DFT results

BaCd2P2 in P-3m1, #164 / DFT (LDA) / cell volume per atom 24.0 Å^3/atom
N2NbTa in Cm, #8, +2.4% uniaxial strain along [001], other dimensions held / revTPSS / calculated electronic band gap 0.00 eV
ClLi4P in R-3m, #166, +2% biaxial strain in the (0001) plane, other dimensions held / DFT-PBEsol / m_e* 0.31 m_e
AuCu3-type Sn3Th / DFT-r2SCAN / cell volume per atom 26.7 Å^3/atom; vs observed: volume = 26.31 Å³/atom (diffraction)